Computed values

MoW3S5Se3 in Cm, No. 8, phosphorus substitutional on sulfur (site 5 of 5), 10% P-doped by GGA-PBE → computed widest gap near the Fermi level 0.479 eV, computed gap between filled and empty levels 0.000 eV
InGaSe2 (indium gallium selenide) in P63mc, No. 186, free-standing 2D crystal, 2L by HSE06@PBE (remark: doubtful) → electron affinity 4.5 eV
TiMoC in P3m1, (11-20) surface, 7.5 Å film by GGA-PBEsol → surface energy 3.3 J/m²
SnGeSi2O8 in C2, No. 5 by SevenNet-l3i5+D3(BJ) (machine-learned potential) → energy of formation -2.1 eV per atom
PbSiC2 in R3m, No. 160, (11-20) surface plane, d_slab = 6.8 Å by HSE06@PBE (remark: doubtful: the step to a band edge, which was taken from another method's bands, may not hold here) → computed smallest direct gap 0.355 eV
Li2Sr2CTe in Pmn21, neutral Li vacancy (11-fold site), 24-atom cell by revPBE → net spin moment of the cell 0.999 μB, largest spin moment on one atom 0.119 μB
intermetallic Co2CuAl, (001)-oriented film, ≈8-Å-thick layer, indices in the ordered crystal's lattice basis by GGA-PBEsol → work function 4.8 eV
Al3PAs2 in P3m1, No. 156, (11-20) surface plane, d_slab = 4.0 Å by r2SCAN+D3(BJ) → electron affinity 3.7 eV
GeSi2N4 in Pm, No. 6, neutral vacant nitrogen site (site 2 of 8), 28-atom simulation cell by GGA-PBEsol (remark: doubtful: the moment doesn't fit the electron count, so bands are partly filled on this k-mesh) → computed widest gap near the Fermi level 1.083 eV, computed gap between filled and empty levels 0.000 eV
Li6GeMoO8 in P2, No. 3, fluorine substitutional on oxygen (next to 5 Li and 1 Mo), 12.5% F-doped by HSE06@PBE → computed gap between filled and empty levels 2.207 eV, net spin moment of the cell 1 μB, largest spin moment on one atom 0.756 μB
intermetallic Co4AgPd3 in R-3m, No. 166 by GGA-PBE → density of states within about 0.4 eV of the Fermi level 1.151 states/eV per atom, spin polarisation near the Fermi level -73.65 %, largest spin moment on one atom 1.877 μB
Si2CGe in P3m1 by GFN1-xTB (tight binding) → density of states within about 0.4 eV of the Fermi level 0.112 states/eV per atom
YGa2N3 (yttrium gallium nitride) in P3m1, No. 156 by HSE → computed widest gap near the Fermi level 2.386 eV, computed gap between filled and empty levels 2.386 eV
Cu2AgTaSe4 (copper silver tantalum selenide) in P-42m, No. 111, tin substitutional on tantalum, substitution level 1/4 by GGA-PBEsol → lattice constant a 5.643 Å, lattice constant c 6.034 Å, mean distance from the doped site to its 4 nearest neighbours 2.582 Å, change in volume per atom 0.120 %
Al4Ga4P7As in P3m1, No. 156 by r²SCAN (remark: doubtful: it includes the strain energy of another functional's geometry) → energy of formation -0.6 eV per atom
4H-Ag in P63/mmc, No. 194 by GGA-PBEsol (remark: doubtful) → density of states within about 0.4 eV of the Fermi level 0.269 states/eV per atom
MoN in P63/mmc, C substituting for N, 1 in 16 by GGA-PBE → lattice constant a 2.864 Å, lattice constant c 11.40 Å, mean distance from the doped site to its 6 nearest neighbours 2.166 Å, change in volume per atom 0.187 %
Ni2InSb (nickel indium antimonide) in Pmn21, No. 31, (100) surface plane, d_slab = 7.6 Å by AM05 → work function 4.3 eV
Cd4SSeTe2 in Cm, No. 8 by GGA-PBE (remark: doubtful: it includes the strain energy of another functional's geometry) → energy of formation -0.5 eV per atom
PbSe (lead selenide) in I4/mmm, No. 139, gold substitutional on lead, 25% Au doping, +1% biaxial strain in the (001) plane by r²SCAN → computed widest gap near the Fermi level 0.632 eV, computed gap between filled and empty levels 0.000 eV [experimental value: undoped PbSe (Fm-3m): band gap = 0.27 eV (powder, diffuse reflectance)]
Z phase (CrNbN), copper substitutional on chromium, 25% Cu doping, -1.2% biaxial strain in the (001) plane by GGA-PBE → density of states within about 0.4 eV of the Fermi level 0.474 states/eV per atom
In2TeSe in R3m, No. 160, free-standing 2D crystal, 3L by r2SCAN+D4 → cleavage energy 0.2 J/m²
Ga3BP4 in P-43m, No. 215 by GGA-PBEsol (remark: doubtful) → static permittivity 13
Ga3AlIn2N6 (gallium aluminum indium nitride) in P31m, No. 157 by GGA-PBEsol → computed band gap 1.2 eV